First-principles data

Formula & Space group & System & measured & Functional & Remark & Result \\
\hline
Hf2NbN2 & R3m, #160 & - & - & DFT (LDA) & - & N(E) within ~0.2 eV of EF 0.372 states/eV per atom \\
AgCuIn4 & I422, #97 & +1% strain applied along the [001] axis & - & r²SCAN+D3(BJ) & - & N(E) within ~0.2 eV of EF 0.367 states/eV per atom; strain energy Es 0.387 meV atom⁻¹; uniaxial normal stress (compression negative) 0.501 GPa \\
HfZr4N5 & Immm, #71 & - & - & DFT-PBE & - & N(E) within ~0.2 eV of EF 0.318 states/eV per atom \\
In2PSb & R3m & at 2 GPa & - & DFT (r2SCAN) & - & N(E) within ~0.2 eV of EF 0.020 states/eV per atom \\
WTiN2 & P-3m1, #164 & - & - & DFT-PBEsol & - & N(E) within ~0.2 eV of EF 0.214 states/eV per atom; average band velocity magnitude at EF 4.073 10⁵ m/s \\
BaCuP & P63/mmc & - & - & DFT-PBEsol & - & N(E) within ~0.2 eV of EF 0.195 states/eV per atom \\
BaSrTiRuO6 & P4mm, #99 & - & - & DFT (LDA) & - & N(E) within ~0.2 eV of EF 0.395 states/eV per atom \\
MoSi2-type Zr2Pd & - & - & - & r²SCAN+rVV10 & - & N(E) within ~0.2 eV of EF 0.628 states/eV per atom; average band velocity magnitude at EF 4.584 10⁵ m/s; Voigt–Reuss–Hill shear modulus 52.72 GPa; Young's modulus (Voigt–Reuss–Hill average) 139.8 GPa; C11 216.1 GPa; C12 90.22 GPa \\
Th2Au & I4/mcm, #140 & - & - & optB86b-vdW & - & N(E) within ~0.2 eV of EF 1.276 states/eV per atom \\
MoGeSi & I4mm & +2% biaxial strain in the (001) plane & - & DFT-PBE & doubtful & N(E) within ~0.2 eV of EF 0.124 states/eV per atom \\
MnP-type FeP & Pnma, #62 & ε_biax = -1% in the (001) plane & - & DFT-PBE & doubtful & N(E) within ~0.2 eV of EF 0.221 states/eV per atom; strain energy Es 2.905 meV atom⁻¹ \\
TaMoC2 & Pmm2 & - & - & DFT-PBEsol & - & N(E) within ~0.2 eV of EF 0.616 states/eV per atom; average band velocity magnitude at EF 3.702 10⁵ m/s \\
PdNi3Ge2Si2 & Pm, #6 & - & - & LAK & - & N(E) within ~0.2 eV of EF 0.275 states/eV per atom \\
WMoC2 & Pmm2, #25 & +3.38% [100]/[010] shear strain & - & DFT-PBE & - & N(E) within ~0.2 eV of EF 0.189 states/eV per atom; average band velocity magnitude at EF 5.042 10⁵ m/s \\
Hf4WC5 & R-3m, #166 & - & - & RPBE & - & N(E) within ~0.2 eV of EF 0.193 states/eV per atom \\
omega-phase Ti & - & P = 2 GPa & - & DFT-PBEsol & - & N(E) within ~0.2 eV of EF 0.972 states/eV per atom; average band velocity magnitude at EF 2.286 10⁵ m/s \\
Ni2GeSi & Pmn21, #31 & -2.4% strain applied along the [001] axis & - & DFT-PBEsol & - & N(E) within ~0.2 eV of EF 0.271 states/eV per atom \\
VPdSi & P-62m & - & - & DFT-PBE & not the ground state & N(E) within ~0.2 eV of EF 0.724 states/eV per atom; spin polarization near EF 25.15 %; highest spin moment of any atom 1.105 Bohr magnetons \\
PbSnGe2 & R3m, #160 & - & - & DFT-PBE & - & N(E) within ~0.2 eV of EF 0.130 states/eV per atom \\
VWCr2N2 & P4mm, #99 & - & - & DFT (LDA) & doubtful & N(E) within ~0.2 eV of EF 0.477 states/eV per atom \\
Sc2CO & P-6m2, #187 & - & - & DFT-PBE & - & N(E) within ~0.2 eV of EF 0.062 states/eV per atom \\
Mo2ReS3Se3 & - & free-standing 2D crystal, ε_biax = +1.5% in plane & - & DFT-PBEsol & doubtful: the average over energy may be far from the value at the Fermi level itself, and can even change the other way & N(E) within ~0.2 eV of EF 0.578 states/eV per atom \\
PtRuNi2Si4 & Pm & - & - & DFT (r2SCAN) & - & N(E) within ~0.2 eV of EF 0.216 states/eV per atom \\
Fe4Co3Ni & P4/mmm, #123 & - & - & AM05 & - & N(E) within ~0.2 eV of EF 1.012 states/eV per atom; spin polarization near EF -70.91 %; highest spin moment of any atom 2.695 Bohr magnetons \\
rocksalt LaP & Fm-3m, #225 & (001) biaxial strain, ε∥ = +3%, ε⊥ = 0 & - & DFT-PBE & doubtful & N(E) within ~0.2 eV of EF 0.063 states/eV per atom \\
Ta3Zr3Sb2 & Pmm2 & on the lattice of Ta3Nb3Sb2 & - & DFT (r2SCAN) & - & N(E) within ~0.2 eV of EF 1.063 states/eV per atom \\
CoNiSi2 & Pmn21, #31 & - & - & DFT-PBE & - & N(E) within ~0.2 eV of EF 0.335 states/eV per atom \\
PbSi3Ge4 & P3m1, #156 & - & - & DFT-PBE & - & N(E) within ~0.2 eV of EF 0.150 states/eV per atom \\
hcp Co & P63/mmc, #194 & - & ordered moment 1.71 μB (powder, for Co) & MS2 & - & N(E) within ~0.2 eV of EF 0.821 states/eV per atom; spin polarization near EF -66.94 %; highest spin moment of any atom 1.776 Bohr magnetons \\
Sc2SeTe2 & Cm, #8 & - & - & PBE+D3(BJ) & doubtful & N(E) within ~0.2 eV of EF 0.240 states/eV per atom \\
fluorite-type LuH2 & Fm-3m & +1.5% biaxial strain in the (110) plane, other dimensions held & - & DFT (r2SCAN) & - & N(E) within ~0.2 eV of EF 0.185 states/eV per atom; average band velocity magnitude at EF 7.605 10⁵ m/s; strain energy Es 3.452 meV atom⁻¹; average in-plane stress (tensile positive) 3.433 GPa \\
NbP & P-6m2, #187 & ε_biax = +0.5% in the (0001) plane & - & SCAN & - & N(E) within ~0.2 eV of EF 0.224 states/eV per atom; average band velocity magnitude at EF 3.501 10⁵ m/s; strain energy Es 0.604 meV atom⁻¹; average in-plane stress (tensile positive) 1.451 GPa \\